Simulation summary

With HSE, we obtain for rhombohedral Cu<sub>3</sub>TbTe<sub>3</sub> in R-3, no. 148 (remark: 4f moments left out) a magnetization M of 0.00 μ_B/atom.
Calculations on monoclinic VAg<sub>3</sub>O<sub>4</sub> in C2/c, no. 15 with r²SCAN+rVV10 yield a crystallographic density D<sub>x</sub> of 6.46 g/cm3, an energy relative to competing phases of -38 meV per atom and an atomization energy per atom of 4.50 eV/atom.
With r²SCAN+rVV10, we obtain for KNd(SO4)2 in P-1 an average volume per atom of 12.9 Å^3/atom. Experiment gives it a volume of 13.70 Å³/atom (diffraction).
With AMSET without the carriers' screening of phonons (r²SCAN's bands fitted to HSE06's, with spin-orbit coupling), we obtain for tetragonal In<sub>2</sub>TeS<sub>2</sub> in I4<sub>1</sub>md, no. 109 a POP share of the total hole scattering rate at 900 K (pure crystal) of 94 %, a p-type power factor anisotropy at 900 K (AMSET, best-axis peak over worst-axis value at the same doping) of 1.5, a p-type PF_max (AMSET, best axis, 900 K) of 1.4 μW/(cm K²), an AMSET electrical conductivity at 900 K for a hole concentration of 10¹⁹ cm⁻³ of 0.00 S/cm and a hole mobility at p = 10¹⁹ cm⁻³ and 900 K (AMSET) of 0.0 cm2/V·s.
With r²SCAN, we obtain for orthorhombic AlGa<sub>2</sub>N<sub>3</sub> in Imm2, no. 44 a crystallographic density D<sub>x</sub> of 5.21 g/cm3, an energy relative to competing phases of 12 meV per atom and an atomization energy per atom of 4.89 eV/atom.
Calculations on NdRu2B2 in Fddd with r²SCAN yield a crystallographic density D<sub>x</sub> of 8.26 g/cm3, an energy relative to competing phases of -61 meV per atom and a DOS at E<sub>F</sub> of 0.38 per eV per atom.
With GGA-PBEsol, we obtain for cubic Sc<sub>3</sub>CaAsSe<sub>3</sub> in Pm-3m, no. 221 a crystallographic density D<sub>x</sub> of 4.87 g/cm3, an energy relative to competing phases of 61 meV per atom and a DOS at E<sub>F</sub> of 0.41 per eV per atom.
Calculations on alpha-GaCuO<sub>2</sub> with r²SCAN yield an average volume per atom of 10.9 Å^3/atom. In experiments on it, the volume is 11.32 Å³/atom (diffraction).
Calculations on hexagonal LaPoF in P6<sub>3</sub>/mmc, no. 194 with HSE yield a calculated energy band gap of 1.29 eV.
Calculations on wurtzite-stannite CdCu<sub>2</sub>SiSe<sub>4</sub> with r²SCAN yield an electronic contribution to the dielectric constant from r2SCAN of 8.15.
Calculations on CsCl-type ZnZr with r²SCAN yield a crystallographic density D<sub>x</sub> of 7.09 g/cm3, an energy relative to competing phases of -29 meV per atom, an atomization energy per atom of 3.90 eV/atom and a DOS at E<sub>F</sub> of 0.16 per eV per atom.
Calculations on the (001) face of tetragonal TaHfN in P4/nmm, no. 129 with r²SCAN yield a surface energy per unit area of 1.89 J/m^2.
Calculations on Hf2TaInC2 in P63/mmc with r²SCAN yield a resistivity ρ at 300 K of 17.5 μΩ cm.
With HSE, we obtain for tetragonal CdMg<sub>4</sub>Te<sub>5</sub> in I-4, no. 82 an average volume per atom of 34.0 Å^3/atom.
Calculations on CsCl-type LaAg in Pm-3m with r²SCAN yield a magnetization M of 0.00 μ_B/atom.
Calculations on MnV(P2O7)2 in P1 with r²SCAN+U yield an average volume per atom of 12.7 Å^3/atom.
Calculations on hexagonal Ga<sub>12</sub>BaO<sub>19</sub> in P6<sub>3</sub>mc, no. 186 with HSE yield a calculated direct gap E<sub>g</sub>^dir of 4.11 eV and a bandgap calculated with spin–orbit coupling (SOC) of 4.08 eV.
With HSE, we obtain for orthorhombic PdK<sub>2</sub>Te<sub>2</sub> in Immm, no. 71 a lattice thermal conductivity along the most conductive direction at 300 K from the Boltzmann transport equation with HSE06 of 2.80 W m⁻¹ K⁻¹.
With r²SCAN, we obtain for monoclinic MoSc<sub>5</sub>N<sub>6</sub> in C2/m, no. 12 a crystallographic density D<sub>x</sub> of 5.06 g/cm3, an energy relative to competing phases of 9 meV per atom, an atomization energy per atom of 6.45 eV/atom and a DOS at E<sub>F</sub> of 0.12 per eV per atom.
Calculations on CuGaSiSe4 in I-4 with r²SCAN yield a lattice contribution to the thermal conductivity along a at 300 K (Boltzmann transport, r2SCAN functional) of 6.40 W m⁻¹ K⁻¹, a r2SCAN lattice thermal conductivity κ<sub>L</sub> in the b direction at 300 K from the phonon Boltzmann equation of 6.40 W m⁻¹ K⁻¹, a κ<sub>ph</sub> ∥ c (300 K, BTE, r2SCAN) of 8.98 W m⁻¹ K⁻¹, a phonon MFP at 50% of cumulative κ<sub>L</sub> at 300 K from the Boltzmann transport equation with r2SCAN of 125.2 nm, a mean κ<sub>lat</sub> at 300 K with no phonon–isotope scattering (r2SCAN phonon BTE) of 7.39 W m⁻¹ K⁻¹ and a four-phonon (4ph) share of scattering among the phonons responsible for heat transport at 300 K from the Peierls–Boltzmann equation in r2SCAN of 10.0 %.
With r²SCAN, we obtain for La3Ag2Zn2Si4 in Immm a plasma energy ħω_p (r2SCAN) of 3.11 eV, an electrical resistivity of a square nanowire 8 nm wide at 300 K (r2SCAN) of 63.2 μΩ cm, a r2SCAN electron-phonon resistivity at 77 K in the Ziman approximation of 9.43 μΩ cm, a Drude scattering time τ at 300 K of 8.94 fs, a phonon-limited (1/ρ)(dρ/dT) at T = 300 K from r2SCAN of 0.362 % per K and a ρ<sub>max</sub>/ρ<sub>min</sub> over crystal directions in r2SCAN of 1.43.
With r²SCAN, we obtain for monoclinic Y<sub>6</sub>P<sub>5</sub> in C2/m, no. 12 a bulk modulus B<sub>0</sub> of 78 GPa.
With r²SCAN, we obtain for monoclinic MgBiO<sub>3</sub> in P2<sub>1</sub>/c, no. 14 an average volume per atom of 12.8 Å^3/atom.
Calculations on SnGeO4 in Cmmm with r²SCAN yield a lattice contribution to the thermal conductivity along a at 300 K (Boltzmann transport, r2SCAN functional) of 35.43 W m⁻¹ K⁻¹, a r2SCAN lattice thermal conductivity κ<sub>L</sub> in the b direction at 300 K from the phonon Boltzmann equation of 25.81 W m⁻¹ K⁻¹, a κ<sub>ph</sub> ∥ c (300 K, BTE, r2SCAN) of 38.65 W m⁻¹ K⁻¹, a phonon MFP at 50% of cumulative κ<sub>L</sub> at 300 K from the Boltzmann transport equation with r2SCAN of 68.3 nm, a mean κ<sub>lat</sub> at 300 K with no phonon–isotope scattering (r2SCAN phonon BTE) of 34.60 W m⁻¹ K⁻¹ and a four-phonon (4ph) share of scattering among the phonons responsible for heat transport at 300 K from the Peierls–Boltzmann equation in r2SCAN of 3.6 %.